Q: What does r2SCAN give for LiPF6 (Fm-3m)?
A: The formation energy is -2.95 eV atom⁻¹.
When LiPF6 (R-3) is measured, the formation enthalpy is -2296 kJ/mol (298.15 K).

Q: What does PBEsol give for RbLaO2 (R-3m) (on the lattice of KLaO2)?
A: The electron effective mass m* is 0.65 m₀.

Q: What does GFN1-xTB (tight binding) give for CaF2-type NiSi2 (+6.75% shear strain between [110] and [001])?
A: The ΔE vs. the undeformed cell is 4.226 meV atom⁻¹ and the shearing stress is 0.841 GPa.

Task: estimate the HISS result for RbIBr2 (P6_3/mmc).
Answer: electron effective mass m* 0.74 m₀

Q: What does r2SCAN give for Pb4Sn2SeTe5 (P3m1) (remark: doubtful)?
A: The electron effective mass m* is 0.17 m₀.

Q: What does AK13 give for 3C-SiC (F-43m) (+2.25% shear strain between [110] and [001])?
A: The direction-averaged optical dielectric constant is 6.392 and the direction-averaged n(0) is 2.528.
In the lab, unstrained SiC (3C, F-43m) shows an electronic permittivity of 6.52 (300 K). In the lab, unstrained SiC (beta, F-43m) shows a refractive index of 2.66 (at 568 nm).

Task: estimate the MACE-MPA-0 (machine-learned potential) result for IrCu2Ga (P4/mmm).
Answer: C44 86.91 GPa, Poisson's ratio (Voigt–Reuss–Hill average) 0.359, polycrystalline longitudinal sound velocity 4.620 km/s, aggregate shear-wave velocity V_S 2.167 km/s and elastic-constant Debye temperature T_D 307.3 K

Task: estimate the HSE06+D3(BJ) result for TiReSSe3 (P3m1).
Answer: formation energy -0.75 eV atom⁻¹

Q: What does r²SCAN+rVV10 give for MoWSe2Te2 (P3m1)?
A: The formation energy is -0.41 eV atom⁻¹.

Q: What does HISS give for VCu2 (Immm)?
A: The density of electronic states g(E) within roughly 0.2 eV on either side of the Fermi level is 0.293 states/eV per atom and the average Fermi velocity is 5.397 10⁵ m/s.

Task: estimate the HSE06 result for D019 Ni3Sn (-0.8% biaxial strain in the (10-10) plane).
Answer: density of electronic states g(E) within roughly 0.2 eV on either side of the Fermi level 0.319 states/eV per atom, ΔE vs. the undeformed cell 1.656 meV atom⁻¹ and average in-plane stress (tensile positive) -2.679 GPa

Task: estimate the MACE-MPA-0 (machine-learned potential) result for MgZrNi4 (F-43m).
Answer: volume per atom 13.5 A^3/atom